MgO6Sc2Sn (space group P-6m2)
functional: DFT-HSE06
mean atomic volume: 12.0 Å^3/atom

Nb5W4 (space group I4/mmm), -1.5% isotropic strain within the (001) plane
functional: DFT-PBEsol
mean atomic volume: 16.3 Å^3/atom

RhC6N6H3 (space group P-31m)
functional: PET-OMat-S (machine-learned potential)
mean atomic volume: 14.0 Å^3/atom

cubic pyrochlore calcium pyrotantalate, +1% isotropic strain within the (001) plane
functional: DFT-r2SCAN
mean atomic volume: 13.1 Å^3/atom
lab value: unstrained Ca2Ta2O7 (Fd-3m): volume = 12.67 Å³/atom (diffraction)

Al4Ba2Ga3Ge (space group P-4m2)
functional: r2SCAN+SOC
mean atomic volume: 22.7 Å^3/atom

CdMg3PbSeTe4 (space group Cm)
functional: GAM
mean atomic volume: 37.4 Å^3/atom

Ir3Se2Te4 (space group C2/m), -0.75% [100] uniaxial strain
functional: DFT-PBEsol
mean atomic volume: 22.0 Å^3/atom

SrAu2Ga2 (space group P4/nmm)
functional: DFT-HSE06
mean atomic volume: 21.7 Å^3/atom

rhombohedral KNbO3 (space group R3m)
functional: PET-OMat-S (machine-learned potential)
mean atomic volume: 13.7 Å^3/atom
lab value: KNbO3 (P4mm): volume = 12.98 Å³/atom (diffraction)

Al3AsGa2Sb4 (space group Cm), -1% [010] uniaxial strain
functional: DFT-HSE06
mean atomic volume: 27.7 Å^3/atom

AuCu3Sn6 (space group R-3m)
functional: PET-MAD-S 1.6 (machine-learned potential)
mean atomic volume: 21.6 Å^3/atom

AlB2-type chromium diboride, +1% isotropic strain within the (0001) plane
functional: AM05
mean atomic volume: 7.4 Å^3/atom
lab value: unstrained CrB2 (P6/mmm): volume = 7.82 Å³/atom (diffraction)

OSY (space group Cm)
functional: DFT-r2SCAN
mean atomic volume: 18.4 Å^3/atom

Ba2CdN2 (space group I4/mmm), -0.5% [110] uniaxial strain
functional: MACE-MPA-0 (machine-learned potential)
mean atomic volume: 24.5 Å^3/atom

AlAu (space group P21/m), +1.5% [001] uniaxial strain
functional: HISS
mean atomic volume: 16.9 Å^3/atom

AlGaIn2Sc8 (space group Imm2), +1.5% isotropic strain within the (100) plane
functional: DFT-PBEsol
mean atomic volume: 21.7 Å^3/atom

AlLaO8Ta2 (space group P2)
functional: DFT-PBEsol
mean atomic volume: 12.0 Å^3/atom

S4SnTe (space group P-1), -1% isotropic strain within the (100) plane
functional: rev-vdW-DF2
mean atomic volume: 23.6 Å^3/atom

Ni3Pt2 (space group Immm)
functional: DFT-PBEsol
mean atomic volume: 12.4 Å^3/atom

SeSnTe (space group P1)
functional: rev-vdW-DF2
mean atomic volume: 33.0 Å^3/atom

sodium aurate (NaAuO2) (space group Cmcm), +1% [010] uniaxial strain
functional: DFT-PBEsol
mean atomic volume: 14.9 Å^3/atom

potassium cyanamide (K2CN2) (space group C2/m)
functional: DFT-PBEsol
mean atomic volume: 17.5 Å^3/atom

GaAl2P3 (space group Cc), +2% uniaxial strain along [100]
functional: DFT-r2SCAN
mean atomic volume: 20.6 Å^3/atom

La2Mg2OSb2 (space group I4/mmm)
functional: r2SCAN+D3(BJ)-ATM
mean atomic volume: 23.2 Å^3/atom